Calculated properties

ScLuSi₂ [Amm2] | PET-OMat-S (machine-learned potential) | bulk modulus 99 GPa
Zn₄RuLa [F-43m] | rVV10 | bulk modulus 93 GPa
Ta2Au2C [R-3m] | DFT-HSE06 | bulk modulus 201 GPa
BiAg₄ [C2/m], in the Ag₄Sn lattice | PET-MAD-S 1.6 (machine-learned potential) (remark: doubtful) | bulk modulus 96 GPa
RhLuLiSb [F-43m] | SevenNet-0 (machine-learned potential) | bulk modulus 114 GPa
ordered LuIn₀.₅Ga₀.₅CO [P3m1] | DFT-r2SCAN | bulk modulus 155 GPa
Ir₇Mo [P-6m2], in the MoCo₇ lattice | DFT-r2SCAN | bulk modulus 1079 GPa
Sc₄AsSe₃ [I4/mmm] | DFT-PBEsol | bulk modulus 91 GPa
AlGa₂As₂P [P3m1] | DFT-r2SCAN | bulk modulus 79 GPa
CO (carbon monoxide) [Fm-3m] | rev-vdW-DF2 | bulk modulus 177 GPa [observed: CO (P63/mmc): bulk modulus 1.338 GPa (single crystal, 67.6 K, adiabatic)]
Mo₅Ta₂ [C2/m], in the V₂Mo₅ lattice | DFT-PBEsol | bulk modulus 364 GPa
Mn₃WTi₂ [P4/mmm] | MACE-MPA-0 (machine-learned potential) | bulk modulus 224 GPa
SrBaSbBr [R3m], in the BaSrSbI lattice | DFT-PBEsol | bulk modulus 16 GPa
Cd4AsSe2I [Aem2] | MACE-MPA-0+D3(BJ) (machine-learned potential) | bulk modulus 38 GPa
Pb5Sn2Se7 [Immm], Immm order with 43% unlike pairs | GFN1-xTB (tight binding) | bulk modulus 96 GPa
Sn₄PbO₉ [C2] | HSE12s (remark: doubtful: the cell is unstable against strain in DFT) | bulk modulus 92 GPa
Sr₂SiS₄ [P2₁/m] | DFT-PBEsol | bulk modulus 39 GPa
AlMn₃B₄ [Pmmm] | SevenNet-l3i5 (machine-learned potential) (remark: doubtful: it relaxed to a cell whose proportions differ from the given one's by over 8%) | bulk modulus 226 GPa
Tl2MnSiTe4 [I-42m] | DFT-HSE06 | bulk modulus 22 GPa
SnNi₅Mg [P4/mmm] | DFT-PBEsol | bulk modulus 147 GPa
ScCd₂CuTe₄ [Ama2] | PET-OMAD-S (machine-learned potential) | bulk modulus 45 GPa
GaAgNi₄ [Cmmm] | DFT-PBEsol | bulk modulus 189 GPa
AlGa₂Ni₄La [R-3m] | SevenNet-0 (machine-learned potential) | bulk modulus 107 GPa
ordered MgZr₀.₅Ti₀.₅Pt₂Bi₂ [I-4] | SevenNet-l3i5 (machine-learned potential) | bulk modulus 95 GPa
Cu₃Li [Pm-3m] | HSE12s | bulk modulus 75 GPa
TaNb2W4Mo [R-3m] | DFT-HSE06 | bulk modulus 268 GPa
Cu2TiN2 [P-3m1] | SevenNet-0 (machine-learned potential) | bulk modulus 155 GPa
rock-salt RbH [Fm-3m] | WC | bulk modulus 10 GPa [observed: bulk modulus 10 GPa (powder, high-pressure X-ray diffraction)]
PbPt₇ [Fm-3m], in the Pt₇Ge lattice | GFN1-xTB (tight binding) | bulk modulus 248 GPa
TaTi₃Li₂O₈ [P4₃32] | DFT-r2SCAN | bulk modulus 135 GPa
YSi₃ [Cmcm], at a pressure of 2 GPa | DFT-r2SCAN | bulk modulus 99 GPa
LaLuCu2Ni2 [P-3m1] | PET-OMat-S (machine-learned potential) | bulk modulus 82 GPa